DFT results

Ni$_9$Sb$_2$Zn (P4/mmm) by HSE => net magnetic moment 0.25 μB per atom
FeNb$_8$ (I4/mmm) by MACE-MPA-0 (machine-learned potential) => lowest optical phonon at the zone centre (negative if imaginary) 101.9 cm⁻¹
Mo$_4$Ti (I4/m) by r²SCAN => lattice constant a 7.048 Å, lattice constant c 3.142 Å, density 9.183 g/cm³, mean distance to the nearest neighbour 2.719 Å
GaSeBr7 (Pc) by r2SCAN+D3(BJ) => volume 33.7 Å³ per atom [experiment: volume = 33.69 Å³/atom (208 K, diffraction)]